Within r²SCAN+rVV10, HgAl2Te4 (I-4) is found to have a volume of 32.1 Å³ per atom.
Within r2SCAN, rhombohedral Sc$_{2}$ZrMo$_{2}$C$_{5}$ (R3m) is found to have a net magnetization of 0.00 μB/atom.
Within r2SCAN, tetragonal Hf$_{5}$Mo$_{9}$N$_{5}$ (P4/mmm) is found to have a D$_{calc}$ of 11.75 g cm⁻³, an energy above the convex hull of competing phases of 6 meV per atom, a cohesion energy of 6.63 eV atom⁻¹ and a density of states at the Fermi energy of 0.38 per eV per atom.
Within optB86b-vdW, orthorhombic Rb$_{4}$O (Cmmm) is found to have a volume of 51.0 Å³ per atom.
Within PBEsol, K14Cu30Au15 (P4/mmm) is found to have a ΔE$_{f}$ of -0.02 eV atom⁻¹.
orthorhombic Ca$_{2}$OBr$_{2}$ (Pnma) was studied in r2SCAN, where its G-modulus equals 12 GPa and its Young's modulus of elasticity equals 32 GPa.
Within HSE06, orthorhombic SrBi$_{4}$Nb$_{2}$O$_{11}$Te (Pmc2$_{1}$) is found to have a computed direct gap E$_{g}$^dir of 2.01 eV.
rhombohedral LiNi$_{2}$Al$_{4}$ (R$\bar{3}$m) (wavelength: 800, thickness: 10) was studied in PBEsol, where its difference in reflectivity between polarization directions at a wavelength of 800 nm equals 2 points.
cubic Sc$_{2}$TcRu (Fm$\bar{3}$m) was studied in r2SCAN, where its net magnetization equals 0.00 μB/atom.
Within r²SCAN+rVV10, Cu3TaTe4 (P-43m) is found to have an incompressibility of 38 GPa.
rhombohedral NaLiYScSeS$_{3}$ (R3m) was studied in r2SCAN, where its G-modulus equals 33 GPa and its Young's modulus of elasticity equals 81 GPa.
Within r2SCAN, the (121) facet of tetragonal Sc$_{2}$In$_{8}$O$_{11}$ (I4/m) is found to have a surface energy σ of 0.70 J/m2.
GaCrF6 (R-3) (temperature: 300) was studied in HSE06, where its τ$_{4ph}$⁻¹/τ$_{tot}$⁻¹ for heat-carrying phonons at T = 300 K (HSE06, Boltzmann equation) equals 9.5 % and its cutoff MFP giving half of the total lattice thermal conductivity at 300 K by the BTE with the HSE06 hybrid functional equals 17.4 nm.
orthorhombic BaLu$_{2}$PdO$_{5}$ (Pnma) was studied in r2SCAN, where its ΔE$_{f}$ equals -2.91 eV atom⁻¹.
Within linear response in r²SCAN, tetragonal TiNb$_{2}$Cu (P4/nmm) (spin-orbit: if heavy) is found to have a total EPC strength of 1.27.
Within r2SCAN, monoclinic Zn(OH)$_{2}$·H$_{2}$O (Cc) is found to have a D$_{calc}$ of 2.73 g cm⁻³, an energy above the convex hull of competing phases of 10 meV per atom and a cohesion energy of 3.60 eV atom⁻¹.
Within r²SCAN+rVV10, Ti2Ta3 (R-3m) is found to have a volume of 17.6 Å³ per atom.
hexagonal Ba$_{5}$AgBi$_{3}$ (P6$_{3}$/mcm) was studied in r²SCAN+rVV10, where its incompressibility equals 28 GPa.
KTaO3 (Pm-3m) (temperature: 300) was studied in r2SCAN, where its r2SCAN-BTE phonon thermal conductivity at 300 K, maximised over all directions equals 10.51 W/m-K, its isotropic average of the lattice thermal conductivity tensor at 300 K without isotopic disorder (phonon Boltzmann equation, r2SCAN meta-GGA) equals 10.56 W/m-K, its r2SCAN BTE 4ph share of heat-carrying phonon scattering at T = 300 K equals 24.3 %, its Λ$_{50}$ at 300 K (phonon BTE, r2SCAN) equals 6.8 nm, its κ$_{L}$ along a at 300 K (BTE, r2SCAN) equals 10.51 W/m-K and its lattice contribution to the thermal conductivity along b at 300 K (Boltzmann transport, r2SCAN meta-GGA) equals 10.51 W/m-K. Experiment gives it a thermal conductivity of 13.1 W/(m K) (300 K).
Within derived from AMSET without the carriers' screening of phonons (r²SCAN's bands fitted to HSE06's, with spin-orbit coupling), and from the phonons' Boltzmann equation (r²SCAN), HgZnTe2 (R3m) (temperature: 300) is found to have a ZT_max (p-type, T = 600 K, κ$_{ph}$ scaled from 300 K) of 0.49.
Within r²SCAN+U, cubic Sm$_{2}$V$_{2}$O$_{7}$ (Fd$\bar{3}$m) is found to have a G-modulus of 88 GPa and a Young's modulus of elasticity of 231 GPa.
Within r2SCAN, CaB2O4 (Pbcn) is found to have a volume of 11.0 Å³ per atom. Experiment gives it a volume of 10.98 Å³/atom (diffraction).
orthorhombic DyMoO$_{3}$ (Pnma) was studied in r²SCAN+U, where its D$_{calc}$ equals 8.26 g cm⁻³ and its energy above the convex hull of competing phases equals -30 meV per atom.
ScHf2ZrC4 (R-3m) was studied in r2SCAN, where its volume equals 12.7 Å³ per atom.
Within r2SCAN, trigonal AgCu$_{2}$Sc$_{3}$Se$_{6}$ (P31m) is found to have a volume of 21.9 Å³ per atom.
Within PBEsol, Be2Ga2O5 (Ima2) is found to have a D$_{calc}$ of 5.05 g cm⁻³ and an energy above the convex hull of competing phases of 181 meV per atom.
The (012) facet of orthorhombic Cs$_{2}$TlAs$_{7}$ (P2$_{1}$2$_{1}$2$_{1}$) was studied in r²SCAN+rVV10, where its surface energy σ equals 0.26 J/m2.
Within r²SCAN+U, orthorhombic Fe$_{2}$Al$_{2}$As$_{2}$O$_{9}$ (Pbam) is found to have a maximum magnetic moment on an individual atom of 3.71 μB, a magnetization of 0.00 T and an energy of the lowest non-ferromagnetic order relative to the ferromagnetic state of -152 meV per magnetic atom.
Within HSE06, MgTiSb2O8 (Cmmm) (temperature: 300, grain: 20) is found to have a κ$_{ph}$ at 300 K along the most thermally conductive direction, from the BTE at the HSE06 level of 28.16 W/m-K, a κ$_{L}$,avg (300 K, isotopically pure, BTE, HSE06) of 22.93 W/m-K, a τ$_{4ph}$⁻¹/τ$_{tot}$⁻¹ for heat-carrying phonons at T = 300 K (HSE06, Boltzmann equation) of 3.8 %, a cutoff MFP giving half of the total lattice thermal conductivity at 300 K by the BTE with the HSE06 hybrid functional of 73.1 nm, an a-axis lattice thermal conductivity at 300 K (BTE, HSE06) of 15.67 W/m-K and a lattice thermal conductivity κ$_{b}$ at 300 K from HSE06 BTE calculations of 24.21 W/m-K.
tetragonal diniobium nitride (Nb$_{2}$N) (P4/mmm) was studied in r2SCAN, where its D$_{calc}$ equals 8.13 g cm⁻³, its cohesion energy equals 6.77 eV atom⁻¹ and its density of states at the Fermi energy equals 0.777 per eV per atom. As measured, Nb2N (hexagonal close-packed, P63/mmc) has a density of 8.08 g/cm³ (pycnometry).
Within r²SCAN+U, lanthanum chromium oxide (LaCrO₄) (I4₁/amd, tetragonal) is found to have a ΔE$_{f}$ of -2.79 eV atom⁻¹.
Within r²SCAN+rVV10, emplectite BiCuS$_{2}$ (temperature: 300) is found to have a c-axis lattice thermal conductivity at 300 K from the Boltzmann transport equation with r2SCAN of 1.83 W/m-K. In experiments on it, the thermal conductivity is 0.5 W/(m K) (300 K).